Calculated properties

1. K3Ca2RuO6 [C2/m, No. 12]: r²SCAN atomic volume 15 Å³/atom
2. V3Ni4As4 [Pm, No. 6]: r²SCAN atomic volume 14 Å³/atom
3. Cu2Au5Al [Pbam, No. 55]: r²SCAN atomic volume 16 Å³/atom
4. ZrGeO4 [F-43m]: r²SCAN atomic volume 26 Å³/atom; vs experiment: ZrGeO4 (I41/a): volume = 10.41 Å³/atom (diffraction)
5. TiO(SO4) [Pnma, No. 62]: r2SCAN+rVV10 atomic volume 14 Å³/atom; vs experiment: volume = 12.95 Å³/atom (298 K, diffraction)
6. ScSeS [P-1, No. 2]: r2SCAN+rVV10 atomic volume 21 Å³/atom
7. PrFeGe3 [I4mm, No. 107]: r²SCAN atomic volume 19 Å³/atom
8. gamma-CsPbI3: r²SCAN atomic volume 47 Å³/atom; vs experiment: volume = 44.51 Å³/atom (295 K, diffraction)
9. BiHg4Se2Cl5 [P21/c, No. 14]: r2SCAN+rVV10 atomic volume 29 Å³/atom
10. Ba5Ti2N6 [P-1, No. 2]: HSE atomic volume 20 Å³/atom
11. Pd2AgAl [Fm-3m, No. 225]: r²SCAN atomic volume 15 Å³/atom
12. Y3Co2Si7 [Cmmm, No. 65]: r²SCAN atomic volume 16 Å³/atom